Simulation summary

ZnAl2Se4 in No. 166, +3% biaxial strain in the (0001) plane by HSE06+D3 → computed energy gap 1.67 eV; vs experiment: ZnAl2Se4 (I-4): band gap 3.52 eV (at 13 K, by optical spectroscopy, on a single crystal)
Zn2Al2N2SO in Pm, on the lattice of Zn2Ga2N2SO by vdW-DF-C09 → me* 0.23 m₀
Li4Cu5 in No. 139 by DFT (PBEsol) → DOS within ~0.2 eV of EF 0.290 states/eV per atom
Ti3Ni2In3 in No. 189 by SevenNet-0 (machine-learned potential) → G_VRH 23.78 GPa, VRH-averaged elastic modulus E 66.54 GPa, C11 151.4 GPa, C12 102.6 GPa, C13 95.90 GPa, C33 116.4 GPa
TiAuAl in No. 194 by HSE06 hybrid DFT → DOS within ~0.2 eV of EF 0.580 states/eV per atom
CuB2GeO6 in R-3 by DFT (PBEsol) → magnetization M 0.10 Bohr magnetons per atom
Bi2WO6 in No. 41, -1% biaxial strain in the (100) plane by DFT (PBEsol) (remark: doubtful) → me* 1.47 m₀
Sc2InGaN4 in No. 46, at 2.5 GPa by DFT (PBEsol) → average volume per atom 13.5 A^3/atom
Pt2NiAgAl6 in No. 156 by optB88-vdW → computed energy gap 0.00 eV
CH6BF4N3 in No. 160, at 3 GPa by r²SCAN+D3(BJ) → direction-averaged hole mass mh (harmonic mean) 2.917 m₀
Y2S2Te in No. 164 by DFT-LDA → enthalpy of formation -2.00 eV per atom
NiAs-type VS in P63/mmc by HSE06 hybrid DFT → enthalpy of formation -0.98 eV per atom; vs experiment: formation enthalpy -188 kJ/mol (B8, 298 K)
MnSnSe4 in No. 10, spins parallel by DFT-LDA → magnetization M 0.41 Bohr magnetons per atom
MgIn2SiO6 in No. 148 by DFT (PBEsol) → enthalpy of formation -2.19 eV per atom
WPt7 in Fm-3m by HSE12s → average volume per atom 15.1 A^3/atom
C2Cl3N in No. 36, at 3 GPa by HSE06+D3 → unit-cell edge length a 6.776 Å, b-axis lattice constant 6.707 Å, cell length c 9.501 Å, density 2.221 g/cm³, mean nearest-neighbor separation 1.504 Å, average distance from the Cl site to the atoms in its nearest-neighbour shell 1.753 Å
Pt2SSe3, two-dimensional crystal by r2SCAN meta-GGA (remark: doubtful) → conduction band minimum below the vacuum level 4.61 eV
Ag2HgSiS3Te in No. 8 by HSE06 hybrid DFT → average volume per atom 24.6 A^3/atom
Pd2CuSn4 in No. 166 by HSE06 hybrid DFT (remark: without LO-TO splitting) → highest optical phonon frequency at Γ 210 cm-1
HfPdAg in No. 107, -0.5% uniaxial strain along [110] by optPBE-vdW → average volume per atom 18.0 A^3/atom
SrCaZnP2 in No. 36, -1% biaxial strain in the (001) plane by DFT (PBEsol) → energy relative to the unstrained structure 1.780 meV per atom, average in-plane stress (tensile positive) -1.222 GPa
NbWMoCo5 in No. 38 by DFT (PBEsol) → unit-cell edge length a 4.172 Å, b-axis lattice constant 5.190 Å, cell length c 8.982 Å, density 11.39 g/cm³, mean nearest-neighbor separation 2.497 Å
LiTaO3 in No. 65 by AM05 → computed energy gap 2.22 eV; vs experiment: LiTaO3 (R3c): band gap 4.7 eV
Au3Bi3Te5Se in No. 8 by HISS (remark: doubtful: the cells may differ in a second way, such as a distortion that only some of them made, so their differences needn't come from the stated change) → average volume per atom 30.6 A^3/atom